| Crystal | Space group | Case | Theory | Remark | Result | experiment |
|---|---|---|---|---|---|---|
| O8 Sr3 Ta2 | R-3m, No. 166 | -1% axial strain in the [1-100] direction | r²SCAN | doubtful: the cells may differ in a second way, such as a distortion that only some of them made, so their differences needn't come from the stated change | hole mass (harmonic mean over directions) 2.235 m_e; energy relative to the unstrained cell 0.432 meV/atom; uniaxial stress, positive in tension -0.791 GPa | - |
| Ba2 Cd1 O6 Re1 | Fm-3m, No. 225 | - | AM05 | - | net moment 0.10 μB per atom | Ba2 Cd1 O6 Re1 (I4/m): saturation moment per atom 0.021 μB (polycrystal, 2 K, magnetometry at 7 T) |
| Ca1 O6 Se1 Zr1 | P312, No. 149 | - | GGA-PBEsol | - | mean electron mass 0.55 electron masses | - |
| K1 O6 Ru2 Sc1 | P4/mmm, No. 123 | under an applied pressure of 3 GPa | r²SCAN | - | density of states within about 0.2 eV of the Fermi level 0.505 states/eV per atom | - |
| Cl1 Fe1 Mo1 O4 | P4/nmm, No. 129 | - | rVV10 | - | volume 17.2 Å³ per atom | volume 16.24 Å³/atom (diffraction) |
| Ir2 Lu1 Ti2 | I4/mmm, No. 139 | - | GGA-PBEsol | without LO-TO splitting | top optical phonon 314 cm⁻¹ | - |
| Hf2 In1 Nb1 | Cmcm, No. 63 | - | HSE06 | - | calculated band gap 0.00 eV | - |
| Co4 Cu3 Ni1 | R-3m, No. 166 | (10-10)-plane biaxial strain: -0.5% | EAM (force field) | - | volume 11.3 Å³ per atom | - |